crystal; space group; case; theory; volume [Å³ per atom]; experimental value
Li2GeSe3; Imm2; -; PET-MAD-S 1.6+D3(BJ) (machine-learned potential); 23.0; -
Mg₃Sc₄Al; P4/mmm; -; DFT-r2SCAN; 22.2; -
La₄Pd₂Zn₂BC; I4/mmm; uniaxial strain ∥ [100]: -2.4%; DFT-r2SCAN; 23.2; -
HfRuI₄Br₂; C2/m; -; HSE06+D3; 35.4; -
NaAgBe₂Sb₂; C2/m; -; PET-OMat-S (machine-learned potential); 21.3; -
CoGa₂Se₄; I-42m; under biaxial strain of -1.5% in the (001) plane; r2SCAN+rVV10; 22.9; -
cubic antiperovskite Ba₃SnO; -; -; optB88-vdW; 33.2; volume = 32.34 Å³/atom (diffraction)
Mg2ZnS3; P63/mcm; -; PBEsol+U; 18.2; -
β-PbO2; P42/mnm; +0.5% biaxial strain in the (110) plane; PET-MAD-S 1.6+D3(BJ) (machine-learned potential); 14.2; unstrained PbO2 (P42/mnm): volume = 13.87 Å³/atom (diffraction)
Cd₂Hg₂SeTe₃; P3m1; -; DFT-r2SCAN; 33.9; -
Mg2In2IBr3Cl2; Fmmm; -; TPSSh; 29.2; -
RuPb₂; I4/mcm; at 3 gigapascals; DFT-HSE06; 20.8; -